Computed values

Ti6AlGaC in F-43m
functional: PBEsol
ρ: 4.892 g/cm³
mean nearest-neighbor separation: 2.254 Å
unit-cell parameter a: 8.131 Å
average distance between Ga and its 12 nearest neighbours: 2.875 Å
average distance between Al and its 12 nearest neighbours: 2.875 Å

MoPt2 in Immm
functional: LDA
density of states N(E) averaged over approximately EF ± 0.2 eV: 0.628 states/eV per atom
average electron speed at the Fermi level: 5.227 10⁵ m/s

Sc3Ir2CoSn3 in P-62m, Nb substituting for Sc, 1 in 9
functional: PBEsol
remark: doubtful
density of states N(E) averaged over approximately EF ± 0.4 eV: 0.514 states/eV per atom
net spin magnetic moment per cell: 0.000 Bohr magnetons
largest local spin magnetic moment μ_spin: 0.000 Bohr magnetons

FrYO2 in P6_3/mmc, (11-20) face, 7.1 Å film
functional: HSE06
ionization potential (IP): 3.63 eV

Ca2MgPAs in Cmc21
functional: PET-MAD-S 1.6+D3(BJ) (machine-learned potential)
G_VRH: 35.66 GPa
E_Hill: 86.67 GPa
VRH Poisson's ratio: 0.215
vL (polycrystal): 5.795 km/s
S-wave velocity of the polycrystalline material: 3.491 km/s
θD from the mean sound velocity: 399.1 K

CaCu2Al2 in I4/mmm, neutral Al vacancy (4-fold site), 30-atom cell
functional: PBEsol
density of states N(E) averaged over approximately EF ± 0.4 eV: 0.491 states/eV per atom

Cs2PoAt6 in Fm-3m
functional: HSE06
unit-cell parameter a: 12.32 Å
ρ: 6.156 g/cm³
mean nearest-neighbor separation: 3.374 Å
minimum distance between any two atoms: 3.093 Å

Ni3GeSi2 in P21/m, neutral Ge vacancy, 24-atom cell, from the pure elements
functional: HSE06
remark: doubtful: it includes the strain energy of another functional's geometry
formation energy: 1.21 eV

V5MoRu2C2N2 in C2
functional: r2SCAN
E_f: -0.48 eV atom⁻¹

Mg2HgZnS4 in I-42m
functional: PBEsol
B0: 63 GPa

SiP in P-3m1, neutral Si self-interstitial, 36-atom cell, P-rich
functional: HSE06+D3(BJ)
remark: doubtful: it includes the strain energy of another functional's geometry
formation energy: 3.25 eV

CuPN2 in I-42d, Ge substituting for N, 1 in 16
functional: r2SCAN+D3(BJ)+SOC
calculated largest eigenvalue gap in the neighborhood of the Fermi level: 0.885 eV
calculated occupied-unoccupied gap: 0.000 eV

CoGe2 in C2/m
functional: r2SCAN+rVV10
calculated E_gap: 0.00 eV
observed: CoGe2 (phase not stated): band gap = 0 eV (metallic, no gap)

CrIr7 in Fm-3m, Co incorporated on the Cr sublattice, 1 in 4
functional: PBEsol
remark: doubtful: the cells may be in different spin or electronic states, so their differences needn't come from the stated change
substitution energy E_sub: 0.77 eV

In2SnBr2I2 in C2/m, (110) face, 12.4 Å film
functional: r2SCAN
surface energy γ: 0.11 J m⁻²

spinel Mg2GeO4
functional: revTPSS
harmonic mean of the directional hole effective masses: 0.870 m_0

Nb2CP in P63/mmc, (11-20) surface, 6.5 Å film
functional: r2SCAN
vacuum work function: 4.16 eV

Ca2GaBi4 in I4/mmm, neutral Ga vacancy, 28-atom cell, from the pure elements
functional: r2SCAN
formation energy: -0.11 eV

trigonal Li2ZrF6, (10-11) face, 9.5 Å film
functional: LDA
CBM depth below vacuum: 3.64 eV

SrScHfPt2 in I-4m2, (100) face, 9.1 Å film
functional: r2SCAN+SOC
density of states N(E) averaged over approximately EF ± 0.2 eV: 0.974 states/eV per atom

BaSrIrGa in R3m
functional: LDA
remark: doubtful: it includes the strain energy of another functional's geometry
E_f: -0.41 eV atom⁻¹

Rh6CoNiAl8 in I4/mmm
functional: r2SCAN
volume per atom: 12.8 Å^3/atom

GaAl3As2Sb2 in P3m1, Cd substituting for Ga, 1 in 4
functional: HSE06
calculated largest eigenvalue gap in the neighborhood of the Fermi level: 0.555 eV
calculated occupied-unoccupied gap: 0.000 eV

In2Au2Sn in P-3m1, Li incorporated on the Au sublattice, 1 in 12
functional: PBEsol
remark: doubtful: it relaxed to a cell whose proportions differ from the given one's by over 8%
substitution energy E_sub: -0.28 eV

V2Pt in I4/mmm, (101) surface, 12.9 Å film
functional: GAM
vacuum work function: 4.29 eV

Cu5Al2 in R-3m
functional: r2SCAN
volume per atom: 12.5 Å^3/atom

Hf5Si4 in P4_12_12, Sn incorporated on the Si sublattice (site 1 of 2), 1 in 16
functional: SG4
remark: doubtful: it includes the strain energy of another functional's geometry
substitution energy E_sub: 1.65 eV

Sr3IrC3P2N in Pm
functional: PBEsol
volume per atom: 20.5 Å^3/atom

Ba4Ag2O in P2_1/m, neutral Ag vacancy (site 1 of 2), 28-atom cell
functional: r2SCAN
density of states N(E) averaged over approximately EF ± 0.4 eV: 0.720 states/eV per atom

Ba2MgCd in P4/mmm
functional: PBEsol
ρ: 4.587 g/cm³
mean nearest-neighbor separation: 3.643 Å
unit-cell parameter a: 5.948 Å
lattice constant c: 4.209 Å
average distance between Mg and its 8 nearest neighbours: 3.643 Å
average distance between Cd and its 8 nearest neighbours: 3.643 Å

Pb4SnS5 in C2/m, neutral Cu in an interstitial position, 30-atom cell
functional: r2SCAN+rVV10
calculated largest eigenvalue gap in the neighborhood of the Fermi level: 0.310 eV
calculated occupied-unoccupied gap: 0.000 eV
observed: undoped Pb0.8Sn0.2S (alloy, Pnma): band gap = 1.22 eV (295 K, diffuse reflectance)

MgS in P4_2/mnm, (001) face, 10.2 Å film
functional: revTPSS
ionization potential (IP): 6.11 eV